[PET-MAD-S 1.6 (machine-learned potential)] LaTeF (space group R-3m): cell volume per atom = 28.6 Å³/atom
[HSE06+D3(BJ)] vulcanite CuTe (space group Pmmn): cell volume per atom = 20.4 Å³/atom; vs experiment: volume 22.45 Å³/atom (diffraction)